First-principles data

Task: estimate the r²SCAN+U+rVV10 result for MnSrBr4 (No. 10).
Answer: DOS effective mass of electrons m_de 0.67 m₀, minimum energy separation to the next conduction band for states near the CBM 0.27 eV, electron effective mass in the lightest direction 0.41 m₀, heaviest principal electron mass 1.36 m₀, energy of the next band above the CBM at the same k-point, relative to the CBM 0.31 eV and valence-band DOS effective mass 10.54 m₀

Q: What does r²SCAN+rVV10 give for ZnCsP (No. 129)?
A: The DOS effective mass of electrons m_de is 0.37 m₀, the electron effective mass in the lightest direction is 0.19 m₀, the heaviest principal electron mass is 1.57 m₀, the energy of the next band above the CBM at the same k-point, relative to the CBM is 1.46 eV, the valence-band DOS effective mass is 2.94 m₀ and the hole effective mass in the lightest direction is 0.36 m₀.

Task: estimate the r2SCAN meta-GGA result for Li2RbAsS4 (No. 121).
Answer: DOS effective mass of electrons m_de 0.67 m₀, electron effective mass in the lightest direction 0.57 m₀, heaviest principal electron mass 0.75 m₀, energy of the next band above the CBM at the same k-point, relative to the CBM 2.26 eV, valence-band DOS effective mass 4.97 m₀ and hole effective mass in the lightest direction 2.53 m₀

Q: What does r²SCAN+rVV10 give for anti-K2NiF4-type Ca4Sb2O?
A: The DOS effective mass of electrons m_de is 0.32 m₀, the electron effective mass in the lightest direction is 0.19 m₀, the heaviest principal electron mass is 1.06 m₀, the energy of the next band above the CBM at the same k-point, relative to the CBM is 0.57 eV, the valence-band DOS effective mass is 0.89 m₀ and the hole effective mass in the lightest direction is 0.41 m₀.

Task: estimate the r²SCAN+rVV10 result for LiSH (R3m).
Answer: DOS effective mass of electrons m_de 0.73 m₀, electron effective mass in the lightest direction 0.66 m₀, heaviest principal electron mass 0.79 m₀, energy of the next band above the CBM at the same k-point, relative to the CBM 3.26 eV, valence-band DOS effective mass 5.29 m₀ and hole effective mass in the lightest direction 1.05 m₀

Task: estimate the r²SCAN+D4 result for PtI2 (No. 62).
Answer: DOS effective mass of electrons m_de 5.16 m₀, minimum energy separation to the next conduction band for states near the CBM 0.00 eV, electron effective mass in the lightest direction 0.31 m₀, heaviest principal electron mass 9.90 m₀, energy of the next band above the CBM at the same k-point, relative to the CBM 0.11 eV and valence-band DOS effective mass 2.43 m₀

Q: What does r²SCAN+rVV10 give for Ba3LaP3 (R3c)?
A: The DOS effective mass of electrons m_de is 1.17 m₀, the electron effective mass in the lightest direction is 0.61 m₀, the heaviest principal electron mass is 0.81 m₀, the energy of the next band above the CBM at the same k-point, relative to the CBM is 0.00 eV, the valence-band DOS effective mass is 0.93 m₀ and the hole effective mass in the lightest direction is 0.58 m₀.

Q: What does r²SCAN+rVV10 give for NbS2Br2 (C2/m)?
A: The DOS effective mass of electrons m_de is 1.34 m₀, the electron effective mass in the lightest direction is 0.79 m₀, the heaviest principal electron mass is 2.78 m₀, the energy of the next band above the CBM at the same k-point, relative to the CBM is 0.65 eV, the valence-band DOS effective mass is 4.85 m₀ and the hole effective mass in the lightest direction is 1.35 m₀.

Task: estimate the r²SCAN+rVV10 result for beta-BiI (No. 12).
Answer: DOS effective mass of electrons m_de 0.40 m₀, electron effective mass in the lightest direction 0.11 m₀, heaviest principal electron mass 2.53 m₀, energy of the next band above the CBM at the same k-point, relative to the CBM 0.65 eV, valence-band DOS effective mass 0.46 m₀ and hole effective mass in the lightest direction 0.40 m₀
In the lab, it shows an electron mass of 0.15 m_e (2.6e+18 carriers per cm³, in the basal plane, Shubnikov-de Haas cyclotron mass).

Task: estimate the r2SCAN meta-GGA result for Tl3AsO4 (P63).
Answer: DOS effective mass of electrons m_de 0.41 m₀, electron effective mass in the lightest direction 0.38 m₀, heaviest principal electron mass 0.49 m₀, energy of the next band above the CBM at the same k-point, relative to the CBM 0.94 eV, valence-band DOS effective mass 4.99 m₀ and hole effective mass in the lightest direction 1.25 m₀

Task: estimate the r²SCAN+rVV10 result for NaZnScTe3 (Cmcm).
Answer: DOS effective mass of electrons m_de 1.03 m₀, electron effective mass in the lightest direction 0.30 m₀, heaviest principal electron mass 2.54 m₀, energy of the next band above the CBM at the same k-point, relative to the CBM 0.20 eV, valence-band DOS effective mass 1.14 m₀ and hole effective mass in the lightest direction 0.27 m₀

Q: What does r2SCAN meta-GGA give for LiSbO3 (No. 161)?
A: The DOS effective mass of electrons m_de is 0.48 m₀, the electron effective mass in the lightest direction is 0.39 m₀, the heaviest principal electron mass is 0.54 m₀, the energy of the next band above the CBM at the same k-point, relative to the CBM is 4.83 eV, the valence-band DOS effective mass is 8.51 m₀ and the hole effective mass in the lightest direction is 2.50 m₀.

Task: estimate the r2SCAN meta-GGA result for orthorhombic PbBr2.
Answer: DOS effective mass of electrons m_de 2.49 m₀, electron effective mass in the lightest direction 0.55 m₀, heaviest principal electron mass 1.22 m₀, energy of the next band above the CBM at the same k-point, relative to the CBM 0.05 eV, valence-band DOS effective mass 7.85 m₀ and hole effective mass in the lightest direction 1.31 m₀

Task: estimate the r2SCAN meta-GGA result for BaCu2O2 (I41/amd).
Answer: DOS effective mass of electrons m_de 0.41 m₀, electron effective mass in the lightest direction 0.30 m₀, heaviest principal electron mass 0.84 m₀, energy of the next band above the CBM at the same k-point, relative to the CBM 0.74 eV, valence-band DOS effective mass 2.14 m₀ and hole effective mass in the lightest direction 0.73 m₀

Task: estimate the r²SCAN+D4 result for Ge2Sb2Te5 (No. 156).
Answer: DOS effective mass of electrons m_de 1.56 m₀, minimum energy separation to the next conduction band for states near the CBM 0.00 eV, electron effective mass in the lightest direction 0.17 m₀, heaviest principal electron mass 1.01 m₀, energy of the next band above the CBM at the same k-point, relative to the CBM 0.32 eV and valence-band DOS effective mass 0.24 m₀

Task: estimate the r2SCAN meta-GGA result for Cd3ZnGe4O12 (I41/a).
Answer: DOS effective mass of electrons m_de 0.26 m₀, electron effective mass in the lightest direction 0.27 m₀, heaviest principal electron mass 0.27 m₀, energy of the next band above the CBM at the same k-point, relative to the CBM 2.95 eV, valence-band DOS effective mass 23.47 m₀ and hole effective mass in the lightest direction 26.13 m₀